Computed values

CoCu (space group P-6m2, No. 187), under uniaxial strain of -1% in the [11-20] direction
functional: PBEsol
unit cell dimension c: 4.190 angstrom
density ρ: 9.303 g cm⁻³
mean nearest-neighbour distance: 2.436 angstrom
shortest Co–X distance (X in the first shell): 2.436 angstrom
longest Co bond length in the first coordination shell: 2.531 angstrom
strain averaged over the two transverse directions: 0.317 %

BiIn3O6 (space group R3, No. 146), (11-20) in-plane biaxial strain of +1.2%
functional: PBE
unit cell dimension c: 15.17 angstrom
density ρ: 7.537 g cm⁻³
mean nearest-neighbour distance: 2.190 angstrom
shortest Bi–X distance (X in the first shell): 2.327 angstrom
longest Bi bond length in the first coordination shell: 2.480 angstrom
perpendicular strain ε_⊥ along the (11-20) normal: -1.145 %

alpha-aluminum hydride, under uniaxial strain of -2% in the [0001] direction
functional: PBE
unit cell dimension c: 11.60 angstrom
density ρ: 1.468 g cm⁻³
mean nearest-neighbour distance: 1.718 angstrom
shortest Al–X distance (X in the first shell): 1.718 angstrom
longest Al bond length in the first coordination shell: 1.718 angstrom
strain averaged over the two transverse directions: 0.616 %
expt.: unstrained AlH3 (R-3c): density = 1.48 g/cm³; unstrained AlH3 (hexagonal, R-3c): c = 11.81 Å

Au6CdZrSe6 (space group R3, No. 146), at 4 GPa
functional: PBEsol
remark: doubtful
unit cell dimension c: 19.50 angstrom

ordered In0.6Sc0.4N (space group R-3m, No. 166)
functional: PBE
remark: doubtful
unit cell dimension c: 39.70 angstrom

Zn5S2Se2Te (space group R3m, No. 160), (10-10) in-plane biaxial strain of +2.4%
functional: PBE
unit cell dimension c: 50.78 angstrom
density ρ: 4.674 g cm⁻³
mean nearest-neighbour distance: 2.445 angstrom
shortest S–X distance (X in the first shell): 2.374 angstrom
longest S bond length in the first coordination shell: 2.467 angstrom
perpendicular strain ε_⊥ along the (10-10) normal: -1.745 %

PbS2 (space group I4/mcm), -0.5% biaxial strain in the (100) plane
functional: r2SCAN
unit cell dimension c: 7.515 angstrom
density ρ: 6.335 g cm⁻³
mean nearest-neighbour distance: 2.407 angstrom
shortest S–X distance (X in the first shell): 2.070 angstrom
longest S bond length in the first coordination shell: 2.070 angstrom
perpendicular strain ε_⊥ along the (100) normal: 0.581 %

AlVO4 (aluminum vanadate) (space group I-4m2, No. 119), (100) in-plane biaxial strain of +0.5%
functional: PBE
unit cell dimension c: 9.197 angstrom
density ρ: 3.742 g cm⁻³
mean nearest-neighbour distance: 1.883 angstrom
shortest V–X distance (X in the first shell): 1.874 angstrom
longest V bond length in the first coordination shell: 1.891 angstrom
perpendicular strain ε_⊥ along the (100) normal: -0.321 %

Ti3Co3Ge2Si (space group P-6, No. 174), (10-10) in-plane biaxial strain of +1.5%
functional: PBE
unit cell dimension c: 3.821 angstrom
density ρ: 6.612 g cm⁻³
mean nearest-neighbour distance: 2.432 angstrom
shortest Ge–X distance (X in the first shell): 2.379 angstrom
longest Ge bond length in the first coordination shell: 2.697 angstrom
perpendicular strain ε_⊥ along the (10-10) normal: -1.266 %

HfN (hafnium nitride) (space group P6_3/mmc, No. 194)
functional: PBE
remark: doubtful
unit cell dimension c: 5.690 angstrom

SiO2 (space group I41/amd), -1.6% uniaxial strain along [100]
functional: PBE
unit cell dimension c: 8.585 angstrom
density ρ: 3.793 g cm⁻³
mean nearest-neighbour distance: 1.772 angstrom
shortest Si–X distance (X in the first shell): 1.771 angstrom
longest Si bond length in the first coordination shell: 1.803 angstrom
strain averaged over the two transverse directions: 0.409 %
expt.: unstrained SiO2 (hexagonal quartz-like): density = 2.65 g/cm³

wurtzite gallium phosphide (space group P6_3mc, No. 186), (10-10) in-plane biaxial strain of -1%
functional: PBEsol
unit cell dimension c: 6.252 angstrom
density ρ: 4.228 g cm⁻³
mean nearest-neighbour distance: 2.339 angstrom
shortest Ga–X distance (X in the first shell): 2.339 angstrom
longest Ga bond length in the first coordination shell: 2.347 angstrom
perpendicular strain ε_⊥ along the (10-10) normal: 0.569 %
expt.: GaP (P63mc): a = 3.839, c = 6.34 Å (nanostructure, powder X-ray diffraction); unstrained GaP (cubic -43m, F-43m): density = 4130 kg/m³

β-germanium nitride, under uniaxial strain of +1% in the [1-100] direction
functional: PBEsol
unit cell dimension c: 3.079 angstrom
density ρ: 5.238 g cm⁻³
mean nearest-neighbour distance: 1.838 angstrom
shortest Ge–X distance (X in the first shell): 1.836 angstrom
longest Ge bond length in the first coordination shell: 1.854 angstrom
strain averaged over the two transverse directions: -0.303 %
expt.: unstrained Ge3N4 (phase not stated): density = 5.25 g/cm³ (300 K); unstrained Ge3N4 (β, P63/m): a = 8.038, c = 3.074 Å

Sr2RuSnO6 (space group I4/m), +3% uniaxial strain along [110]
functional: PBEsol
unit cell dimension c: 8.051 angstrom
density ρ: 6.336 g cm⁻³
mean nearest-neighbour distance: 2.110 angstrom
shortest Sn–X distance (X in the first shell): 2.038 angstrom
longest Sn bond length in the first coordination shell: 2.103 angstrom
strain averaged over the two transverse directions: -0.694 %

Ti2WMoS8 (space group P3m1, No. 156)
functional: PBE+D3(BJ)
remark: doubtful
unit cell dimension c: 23.78 angstrom

RhCuAl4 (space group I422, No. 97), under uniaxial strain of -1% in the [001] direction
functional: PBEsol
unit cell dimension c: 4.941 angstrom

Cu2TlSe2 (space group I4/mmm), +1.2% biaxial strain in the (100) plane
functional: PBEsol
unit cell dimension c: 14.30 angstrom
density ρ: 7.933 g cm⁻³
mean nearest-neighbour distance: 2.622 angstrom
shortest Tl–X distance (X in the first shell): 3.361 angstrom
longest Tl bond length in the first coordination shell: 3.361 angstrom
perpendicular strain ε_⊥ along the (100) normal: -0.982 %
expt.: unstrained Cu2TlSe2 (I4/mmm): a = 3.857, c = 14.041 Å (300 K, powder X-ray diffraction)

TaRhCo2 (space group P4/mmm), +1.5% biaxial strain in the (100) plane
functional: PBEsol
unit cell dimension c: 3.700 angstrom
density ρ: 13.14 g cm⁻³
mean nearest-neighbour distance: 2.599 angstrom
shortest Ta–X distance (X in the first shell): 2.599 angstrom
longest Ta bond length in the first coordination shell: 2.637 angstrom
perpendicular strain ε_⊥ along the (100) normal: -1.419 %

AgCu5Cl6 (space group P3m1), +1.5% uniaxial strain along [11-20]
functional: LDA
remark: doubtful
unit cell dimension c: 18.96 angstrom

PbTiN2 (space group P4/nmm), -1.2% biaxial strain in the (100) plane
functional: r2SCAN
unit cell dimension c: 7.535 angstrom
density ρ: 8.247 g cm⁻³
mean nearest-neighbour distance: 2.040 angstrom
shortest Pb–X distance (X in the first shell): 2.385 angstrom
longest Pb bond length in the first coordination shell: 2.385 angstrom
perpendicular strain ε_⊥ along the (100) normal: 1.241 %

LiAsSe2 (space group R-3m, No. 166)
functional: r2SCAN
remark: doubtful
unit cell dimension c: 19.31 angstrom

ZnGeN2 (zinc germanium nitride) (space group P-6m2, No. 187)
functional: PBE+D3(BJ)
remark: doubtful
unit cell dimension c: 5.383 angstrom

ScGa3B3 (space group R3m, No. 160)
functional: PBEsol
unit cell dimension c: 6.529 angstrom
density ρ: 4.161 g cm⁻³
mean nearest-neighbour distance: 1.936 angstrom

Na4BN2Cl (space group P4/mmm, No. 123)
functional: PBEsol
remark: doubtful
unit cell dimension c: 9.018 angstrom